- Mo6Ta5Zr (#12), neutral Zr_Mo center (14-fold site), 24-site supercell: BEEF-vdW density of states within about 0.4 eV of the Fermi level 0.945 states/eV per atom
- Co3Cu (#187), Pd_Cu center, doped with 25% palladium: LDA density of states within about 0.4 eV of the Fermi level 1.054 states/eV per atom, spin polarisation near the Fermi level -50.86 %, net spin moment of the cell 19.28 μB, largest spin moment on one atom 1.706 μB
- Ge2LaPd (#63): PBEsol elastic Debye temperature 285.2 K
- stannite Cu2CdGeSe4 (I-42m), Cr substituting for Ge, 1 in 5: r²SCAN0 calculated widest gap near the Fermi level 1.353 eV, calculated gap between filled and empty levels 1.353 eV, net spin moment of the cell 2 μB, largest spin moment on one atom 2.985 μB; vs measured: undoped Cu2CdGeSe4 (I-42m): band gap = 1.29 eV (300 K)
- ordered Mg0.5Zn0.5Hf2 (110) (#123), 8.9 Å thick layer: HSE06 density of states within about 0.2 eV of the Fermi level 0.716 states/eV per atom
- Hg2S2Se3TeZn4 (#8): PBEsol volume 24.2 Å³/atom
- Heusler Ru2SnZr: r²SCAN+SOC density of states within about 0.4 eV of the Fermi level 0.200 states/eV per atom
- As3BGa2 (100) (#119), 9.4 Å thick layer: HSE06 electron affinity 4.42 eV
- O8Ti3Zn2 (#12), Cd_Zn center, 1 of 4 replaced: PBEsol substitution energy 0.78 eV
- AsGaIn3Sb3 (#6): r2SCAN (remark: doubtful: this method may have relaxed the cell to another structure than the given one) volume 31.8 Å³/atom
- Al3B10Mg2 (#191), Ag_Mg center, doped with 12.5% silver: PBEsol (remark: doubtful: differences from other cells or methods may come from unequal k-meshes, smearings or other settings) density of states within about 0.4 eV of the Fermi level 0.121 states/eV per atom
- MgY2F8 (C2/m), (001) surface, 12.9 Å film: LDA electron affinity 1.73 eV
- AgAu4Ga3La2 (#21), In_Au center (site 2 of 3), 1 of 12 replaced: HISS density of states within about 0.4 eV of the Fermi level 0.424 states/eV per atom
- Nb8Au (I4/mmm), (100) surface, 9.7 Å film: HSE06 (remark: doubtful: it includes the strain energy of another functional's geometry) surface energy 2.99 J/m2
- Cd5S2Se3 (C2): HSE06 lattice constant a 13.49 Å, lattice constant b 6.041 Å, lattice constant c 9.545 Å, density 5.206 g/cm³, mean distance to the nearest neighbour 2.584 Å, β of the conventional cell 135.0 °
- chalcopyrite CuAlSe2 (I-42d), Sn substituting for Se, 1 in 16: SevenNet-0 (machine-learned potential) substitution energy 2.36 eV